DFT results

SnSi3 (R3m), under uniaxial strain of +3% in the [0001] direction, other dimensions fixed by PBEsol (remark: without LO-TO splitting) => top zone-centre optical mode 437 cm^-1
calcium metavanadate (C2/m) by CHGNet 0.3.0 (machine-learned potential) => volume 16 Å³/atom
BaPbZr2O6 (Pmm2), biaxial ε∥ = -3%, (001) plane by HSE06@PBE => computed minimum direct energy gap 5.108 eV
IrCoAgAl (F-43m) by r²SCAN (remark: doubtful: it includes the strain energy of another functional's geometry) => E_form 0.0 eV/atom
gamma-silicon nitride by vdW-DF-cx => volume 8 Å³/atom; vs measured: Si3N4 (P63/m): volume 10.39 Å³/atom (200 K, diffraction)
In2Ga2AlAs5 (R3m) by PBEsol => volume 25 Å³/atom
GaAlAsSb (C2/m) by LDA (remark: doubtful: it includes the strain energy of another functional's geometry) => E_form 0.0 eV/atom
MgGa2GeN4 (I-4), biaxial ε∥ = -0.75%, (001) plane by PBE => E_strained − E_unstrained 0.839 meV atom⁻¹, mean in-plane stress σ∥ (positive = tensile) -1.599 GPa